First-principles data

At the r²SCAN+U level, Na3Ni2O5 in No. 11 shows a density of 4.30 g/cm³, an energy above competing phases of 59 meV/atom and a states at Fermi level of 0.04 per eV per atom.

At the HSE06 level, KYS2 in R-3m shows a computed band gap of 3.3 eV. Experiment gives KYS2 (R-3m) a band gap of 4.01 eV (doped, band edge in photoluminescence excitation).

At the r²SCAN+rVV10 level, matlockite (lead chlorofluoride) shows a bulk modulus of 60 GPa.

At the HSE06 level, pyrophanite (manganese titanate) shows a computed least direct gap of 3.76 eV, a density of 4.63 g/cm³ and an energy above competing phases of -21 meV/atom. Experimentally, it has a density of 4.54 g/cm³ (298 K).

At the r²SCAN+U level, F8Fe3 in No. 12 shows a net magnetic moment of 0.5 μB/atom.

According to r²SCAN+rVV10, O7Rb4V2 in No. 12 has a shear modulus of 19 GPa and a Young's modulus of 48 GPa.

At the r²SCAN+rVV10 level, sodium tetrahydroxyborate (NaH4BO4) in No. 5 shows a volume of 8 Å³/atom. Experimentally, NaH4BO4 (P21/c) has a volume of 8.88 Å³/atom (diffraction).

At the r²SCAN+rVV10 level, Br8Na2Ti3 in No. 166 shows a computed band gap of 0.8 eV.

At the r2SCAN level, InTi3 in No. 223 shows a volume of 18 Å³/atom.

At the PBEsol, at 300 K with vibrations level, matlockite-type barium fluoroiodide shows a volume at 300 K with vibrations by PBEsol of 28.49 Å³ per atom. Experiment gives it a volume of 28.74 Å³/atom (diffraction).

At the r²SCAN+rVV10 level, rhombohedral potassium niobate in No. 160 shows a net magnetic moment of 0.0 μB/atom.

According to r2SCAN, Zr2Cu3Be14 in R3m has a computed band gap of 0.0 eV.

According to r²SCAN+rVV10, Br6CePb in No. 163 has a formation energy of -1.5 eV/atom.

At the r2SCAN level, BeCs2CuF6 in No. 11 shows a volume of 18 Å³/atom.

At the r²SCAN+rVV10 level, cesium tungstate (Cs2WO4) in No. 12 shows a bulk modulus of 26 GPa.

At the r²SCAN+D4 level, Br4H4N2Se6 in No. 2 shows a computed least direct gap of 1.82 eV.

At the r²SCAN+D4 level, PH3 in P213 shows a volume of 14 Å³/atom.

According to a fit to the RPA's screening (on r²SCAN's bands), potassium silicide (KSi) in No. 217 has an inverse range of the screening of 0.86 Å⁻¹.

At the r²SCAN+rVV10 level, Li2MnVO4 in Imma shows a net magnetic moment of 0.0 μB/atom.

According to PBE, tetragonal MnCuAs in P4/nmm has a formation energy of 0.0 eV/atom.

At the r2SCAN level, BiV2O6 in C2/m shows a formation energy of -2.2 eV/atom.

According to DD-r²SCANH, Sc4N2S3 in C2/m has an excess of the least direct gap over the band gap by DD-r2SCANH of 0.03 eV.

At the r²SCANh level, Ba2O6TiZr in No. 123 shows a computed least direct gap of 3.23 eV and a density of 6.16 g/cm³.

According to PBE, barium hafnium sulfide (BaHfS3) in No. 62 has a computed least direct gap of 0.86 eV.